According to PBEsol, In₃S₄ in R3̄m has an ω_log of 11.5 meV, a λL (clean limit) of 72 nm, a superconducting coherence length in the clean limit of 582 nm, a spread of SC gap Δ(k) over the FS of 50 % and a λ × mean-squared phonon energy of 136 meV².
According to HSE06, strontium metatantalate (SrTa₂O₆) in C2/m has an average volume per atom of 15 Å3/atom. Measurements on SrTa2O6 (Pnma) find a volume of 13.12 Å³/atom (diffraction).
According to r2SCAN+rVV10, CdCuK₂SiAs₃ in Pm has a ρ of 3.60 g/cc, an energy relative to competing phases of 158 meV per atom and an E_coh of 2.94 eV/atom.
According to r2SCAN, Cd₄Mg₂LuLiTe₈ in P3m1 has a ρ of 5.19 g/cc, an energy relative to competing phases of 37 meV per atom and an E_coh of 2.86 eV/atom.
At the r2SCAN+rVV10 level, HfBi₂O₄Se in P2₁/c shows a bulk modulus B of 118 GPa.
According to r2SCAN+U, Nb₂MgO₄ in Pnnm has a ρ of 5.79 g/cc.
At the HSE06 level, MgZnSe2 in R3m shows a calculated direct gap Eg^dir of 2.77 eV.
According to r2SCAN, Zr3TiNi2 in Fd-3m has a modulus of elasticity in shear of 30 GPa and a Young's modulus (Y) of 84 GPa.
According to a fit to the RPA's screening (on r2SCAN's bands), Zn₃Te₂S in Cmc2₁ has a screening wave vector of 1.20 Å⁻¹.
According to r2SCAN, Cd5OS4 in I-4m2 has a total magnetic moment per atom of 0.0 Bohr magnetons per atom.
At the HSE06 level, La2Po5O13 in I-4m2 (remark: without LO-TO splitting) shows a maximum zone-center phonon frequency (no LO-TO splitting) of 565 cm^-1.
At the r2SCAN level, Cu₃Nb₅Hf₃ in I4mm shows a ρ of 10.39 g/cc, an energy relative to competing phases of 38 meV per atom, an E_coh of 5.78 eV/atom and a density of states at the Fermi energy of 1.02 per eV per atom.